DFT results

B4TeSe3S4 (P1); HSE06+D3; calculated band gap 2.52 eV
Nb3W (R-3m), (0001) surface, 3.7 Å film; r²SCAN+SOC; calculated band gap 0.00 eV
CoPtPdNi (100) (I-4m2), 7.5 Å film; vdW-DF-cx; calculated band gap 0.00 eV
NaLiO2 (P-6m2); DFT-PBEsol; calculated band gap 1.60 eV
InAl4Sb5 (100) (I-4m2), 4.4 Å film; DFT-HSE06; calculated band gap 1.82 eV
Sc2TlInSe4 (P2/m); evGW@r²SCAN; calculated band gap 0.84 eV
Pt5In, slab model of the (010) surface, about 12 Å thick, with Cu for the outermost Pt; BLYP; calculated band gap 0.00 eV
PtPd6Ag2 (C2/m), (100) surface, 8.3 Å film; TM; calculated band gap 0.00 eV
PtAuCuIn (I-4m2), (100) surface, 6.0 Å film; DFT-PBEsol; calculated band gap 0.00 eV
W2Co (I4/mcm), (101) surface, 9.2 Å film; DFT-r2SCAN; calculated band gap 0.00 eV
CuCd2GaS4 (Cm), (010) surface, 5.8 Å film; DFT-HSE06; calculated band gap 1.98 eV
Ag2Au2AsP3O8 (Pm); HSE06+D3(BJ); calculated band gap 0.38 eV
Ba2SrBi2 (P-3m1); QSGW; calculated band gap 0.73 eV
SrMg5O6 (C2/m); RS-DDH; calculated band gap 6.70 eV
Mo2GaC MAX phase (10-10) (P63/mmc), 10.5 Å film; HISS; calculated band gap 0.00 eV [expt.: bulk Mo2GaC (P63/mmc): band gap 0 eV (a metal, no gap)]
InBiO2 (11-20) (R-3m), 8.4 Å film; DFT (LDA); calculated band gap 0.00 eV
Nb3CrAl2C2 (11-20) (P3m1), 4.6 Å film; DFT-PBEsol; calculated band gap 0.00 eV
HgZn3STe3 (010) (Amm2), 8.5 Å film; DFT-HSE06; calculated band gap 1.06 eV
In2SeS (110) (Pmn21), 3.8 Å film; PBEsol+D3(BJ); calculated band gap 1.01 eV
BaInP (P4/nmm); SCAN+rVV10; calculated band gap 0.00 eV
SrPt2In2 (C2/m), (110) surface, 12.1 Å film; r²SCAN+SOC; calculated band gap 0.00 eV
LaRhP (110) (I41md), 4.3 Å film; DFT-r2SCAN; calculated band gap 0.00 eV [expt.: bulk LaRhP (I41md): band gap 0 eV (a metal, no gap)]
PdAs2O6 (P-31m), (11-20) surface, 9.8 Å film; DFT-PBEsol; calculated band gap 0.19 eV
Ni8Sb (110) (I4/mmm), 10.6 Å film; vdW-DF-C09; calculated band gap 0.00 eV